Calculated properties

DFT-PBEsol predicts that orthorhombic SrNiIn3 [Fmm2] has a calculated band gap of 0.0 eV. TASK predicts that monoclinic HgZnCdSe3 [Cc] has a calculated band gap of 1.3 eV. DFT-r2SCAN gives Ti4AlC2Se [P-6m2] (on the lattice of Ti4GaC2Se) a calculated band gap of 0.0 eV. DFT-PBEsol predicts that orthorhombic Ni5Ag [Cmmm] (cell parameters taken from Ni5In) has a calculated band gap of 0.0 eV. HSE03 predicts that orthorhombic BAl2P3 [Immm] has a calculated band gap of 0.0 eV. DFT-HSE06 predicts that titanium dioxide(B) [C2/m] (sheared by +1.5% between the [001] and [010] axes) has a calculated band gap of 4.4 eV. In experiments on TiO2 (TiO2 (B), C2/m), the band gap is 3.0 eV (n-type). DFT-HSE06 predicts that tetragonal MgPt4PdSb [P4/mmm] has a calculated band gap of 0.0 eV. DFT-HSE06 gives TaV3Nb2Ru2 [Fmmm] a calculated band gap of 0.0 eV. DFT-HSE06 gives orthorhombic GaAlB2As4 [Amm2] a calculated band gap of 1.4 eV. HSEsol+SOC gives delafossite PdCoO2 [R-3m] (+0.8% equibiaxial strain in (10-10)) a calculated band gap of 0.0 eV. In experiments on unstrained PdCoO2 (delafossite, R-3m), the band gap is 0 eV (metallic, no gap). B1WC predicts that chalcopyrite silver aluminum sulfide has a calculated band gap of 3.1 eV. When it is measured, the band gap is 3.13 eV (single crystal, room-temperature gap). ωB97X predicts that tetragonal RbKNa2S2 [P4mm] has a calculated band gap of 7.9 eV. PBEsol+DMFT gives tetragonal Cs2RhClBr5 [I4mm] a calculated band gap of 0.0 eV. MN15-L predicts that orthorhombic BaSr2CaTe4 [Cmmm] has a calculated band gap of 1.7 eV. evGW0@r2SCAN predicts that trigonal ordered In0.5Al0.5Sb [P3m1] (-0.75% equibiaxial strain in (0001)) has a calculated band gap of 1.3 eV. DFT-r2SCAN predicts that monoclinic K4InI3Br2 [C2/m] has a calculated band gap of 3.0 eV.